First-principles data

DFT (r2SCAN) run on Cu2ZnTiO4 (C2/m) finished: density ρ = 5.49 g cm⁻³, cohesive energy Ec = 4.97 eV/atom
DFT (r2SCAN) run on (12-32) Tm2Rh3Ge surface (R-3m) finished: γ_surf = 1.73 J/m2
DFT (r2SCAN) run on Na7Bi2Nb5O21 (R3) finished: cell volume per atom = 12.2 Å³/atom
hybrid DFT (HSE06) run on NaInSi2O6 (C2/c) finished: cell volume per atom = 11.7 Å³/atom; vs experiment: volume 11.59 Å³/atom (diffraction)
DFT (r2SCAN) run on Gd15TiO24 (C2) (remark: the magnetic order is undecided) finished: net magnetic moment μ = 0.50 μB per atom
r²SCAN+rVV10 run on SbB3N3F3 (P1) finished: cell volume per atom = 12.5 Å³/atom
DFT (r2SCAN) run on Hf2Ti5Al13 (P4/mmm), interstitial H finished: binding energy of an extra hydrogen atom to the host lattice = 0.86 eV, volume occupied by a single inserted H atom = 0.0 Å³, change in total magnetic moment of the cell on adding one H atom = 0.03 μB
r²SCAN+rVV10 run on CaAu2Te2 (I4_1/amd) finished: calculated band gap Eg = 1.33 eV
DD-RSH-CAM with spin-orbit coupling run on Sc2WO6 (P321) finished: calculated band gap Eg = 5.46 eV
DFT (r2SCAN) run on ordered Hf0.5Ti0.5O2 (P2_12_12) finished: elastic shear modulus = 90 GPa, elastic modulus = 238 GPa
r²SCAN+rVV10 run on CsV8MoSn6Sb5 (Cmmm) finished: surface energy weighted by Wulff facet area fractions = 0.65 J/m2, surface area fraction of the dominant form on the equilibrium crystal shape = 68 %
DFT (r2SCAN) run on ordered ZnIn2Se3.5S0.5 (R3m) finished: hydrogenic donor ionization energy ED = 5.3 meV, hydrogenic donor radius = 91.0 Å, effective static dielectric constant seen by a point charge = 14.9
HSE06 without spin-orbit coupling, averaged at 300 K, over all directions run on Ca2BiI (R-3m), carriers: holes finished: HSE06 mean hole effective mass without spin-orbit coupling = 0.97 m₀
DFT (r2SCAN) run on (10-14) Al15WO24 surface (R32) finished: γ_surf = 2.02 J/m2
DFT-PBEsol run on (023) La2AcS4 surface (Cmcm) finished: γ_surf = 0.62 J/m2
DFT (r2SCAN) run on Sc3TiC2 (R-3m) finished: elastic shear modulus = 64 GPa, elastic modulus = 157 GPa